DFT results

Formula; Space group; Theory; Result; experimental value
Pa8ZrS17; C2/m, no. 12; DFT (r2SCAN); states at Fermi level with spin-orbit coupling 0.78 per eV per atom; -
BaMgGa3; Cmcm; DFT (r2SCAN); mean interband ε2 from 800 to 2500 nm 25; -
Sr2CdRuO6; C2/m, no. 12; DFT (r2SCAN); "mean Bader basin volume (Sr) 16.5 Å³; mean Bader basin volume (Cd) 13.3 Å³; mean Bader basin volume (Ru) 9.2 Å³; mean Bader basin volume (O) 13.2 Å³"; -
AgFeO2; C2/c, no. 15; hybrid DFT (HSE06); calculated band gap 2.16 eV; AgFeO2 (3-layer polytype, R-3m): optical gap 1.82 eV (powder, diffuse reflectance)